At the DFT (r2SCAN) level, SnIn3Au3Co in Pmm2, no. 25 (AFM, alternating (010) planes) shows a D(E) averaged from about 0.4 eV below to about 0.4 eV above EF of 0.417 states/eV per atom and a maximum local spin moment of 1.446 μ_B. According to DFT (r2SCAN), MoNi9Sb2 in P4/mmm has a D(E) averaged from about 0.4 eV below to about 0.4 eV above EF of 0.923 states/eV per atom. According to DFT (r2SCAN), Zr3PdNi3P4 in Pm has a D(E) averaged from about 0.4 eV below to about 0.4 eV above EF of 0.322 states/eV per atom. At the DFT (r2SCAN) level, Sb5Ga3N4As4 in R3m, no. 160 (cell parameters taken from In5Ga3N4As4) shows a D(E) averaged from about 0.4 eV below to about 0.4 eV above EF of 0.247 states/eV per atom. According to DFT (LDA), Th3P4-type La3Te4 has a D(E) averaged from about 0.4 eV below to about 0.4 eV above EF of 0.726 states/eV per atom. According to optB88-vdW, MoNO5 in C2/c (at 4 GPa) has a D(E) averaged from about 0.4 eV below to about 0.4 eV above EF of 0.361 states/eV per atom, a spin polarization around the Fermi energy of 14.46 % and a maximum local spin moment of 0.475 μ_B. According to DFT-PBEsol, Sn2Au5Cu5 in P2, no. 3 (at 7.5 GPa) has a D(E) averaged from about 0.4 eV below to about 0.4 eV above EF of 0.281 states/eV per atom. At the hybrid DFT (HSE06) level, NiCoCaSi2 in P42/mmc, no. 131 shows a D(E) averaged from about 0.4 eV below to about 0.4 eV above EF of 0.445 states/eV per atom. At the DFT-PBEsol level, Ge2Te in C2/m, no. 12 shows a D(E) averaged from about 0.4 eV below to about 0.4 eV above EF of 0.284 states/eV per atom. According to DFT (r2SCAN), Y8C2BiPb3 in Amm2, no. 38 has a D(E) averaged from about 0.4 eV below to about 0.4 eV above EF of 0.439 states/eV per atom. At the DFT-PBEsol level, Ba2YFe3O8 in P4/mmm (-0.75% biaxial strain in the (100) plane) shows a D(E) averaged from about 0.4 eV below to about 0.4 eV above EF of 0.407 states/eV per atom, a spin polarization around the Fermi energy of -54.36 % and a maximum local spin moment of 3.178 μ_B. Experimentally, unstrained Ba2YFe3O8 (P4/mmm) has an ordered moment of 3.49 μB (for Fe, 295 K, neutron powder diffraction). At the vdW-DF2 level, VMo3Te8 in Pmm2, no. 25 shows a D(E) averaged from about 0.4 eV below to about 0.4 eV above EF of 0.449 states/eV per atom, a spin polarization around the Fermi energy of -9.12 % and a maximum local spin moment of 0.931 μ_B.